{"formula": "ZnIn2Se4", "sg": "I-4", "measured": "ZnIn2Se4 (I-4): electronic permittivity = 6.84 (film, nanostructure, transmittance and reflectance)", "xc": "hybrid DFT (HSE06)", "high-frequency dielectric constant ε∞": 6.56, "n": 2.56, "double refraction": 0.002, "below-gap reflectance": 0.192, "electronic part of the polarisability (αel) [Å³ per formula unit]": 29.1}
{"formula": "BiScO3", "sg": "C2/c", "xc": "DFT (r2SCAN)", "high-frequency dielectric constant ε∞": 5.27, "ε_ion": 30.7, "n": 2.30, "double refraction": 0.107, "below-gap reflectance": 0.154, "electronic part of the polarisability (αel) [Å³ per formula unit]": 9.65}
{"formula": "orthorhombic AgInTe₂ (silver indium telluride)", "sg": "Pna2₁", "measured": "AgInTe2 (I-42d): electronic permittivity = 6.48 (300 K, E perpendicular to [111]); AgInTe2 (chalcopyrite, I-42d): refractive index = 3.4", "xc": "r²SCAN and r²SCAN+rVV10", "high-frequency dielectric constant ε∞": 9.12, "ε_ion": 2.20, "n": 3.02, "double refraction": 0.025, "below-gap reflectance": 0.252, "electronic part of the polarisability (αel) [Å³ per formula unit]": 23.3}
{"formula": "cubic intermetallic NbPtGa", "sg": "F-43m", "xc": "DFT (r2SCAN)", "high-frequency dielectric constant ε∞": 22.9, "ε_ion": 6.31, "n": 4.79, "double refraction": 0.000, "below-gap reflectance": 0.428, "electronic part of the polarisability (αel) [Å³ per formula unit]": 11.5}
{"formula": "rhombohedral Ba2 O8 P2 Sr1", "sg": "R-3m", "xc": "hybrid DFT (HSE06)", "high-frequency dielectric constant ε∞": 2.98, "n": 1.73, "double refraction": 0.007, "below-gap reflectance": 0.071, "electronic part of the polarisability (αel) [Å³ per formula unit]": 17.5}
{"formula": "monoclinic copper manganese gallium selenide (CuMnGaSe₃)", "sg": "Cm", "xc": "hybrid DFT (HSE06)", "high-frequency dielectric constant ε∞": 6.85, "n": 2.62, "double refraction": 0.033, "below-gap reflectance": 0.200, "electronic part of the polarisability (αel) [Å³ per formula unit]": 21.6}
{"formula": "orthorhombic potassium copper niobium selenide (KCu₂NbSe₄)", "sg": "Ama2", "xc": "r²SCAN and r²SCAN+rVV10", "high-frequency dielectric constant ε∞": 5.93, "ε_ion": 4.33, "n": 2.44, "double refraction": 0.218, "below-gap reflectance": 0.175, "electronic part of the polarisability (αel) [Å³ per formula unit]": 30.0}
{"formula": "triclinic Al1 C1 Cl4 Cu1 O1", "sg": "P-1", "xc": "hybrid DFT (HSE06)", "high-frequency dielectric constant ε∞": 2.64, "n": 1.62, "double refraction": 0.048, "below-gap reflectance": 0.057, "electronic part of the polarisability (αel) [Å³ per formula unit]": 15.3}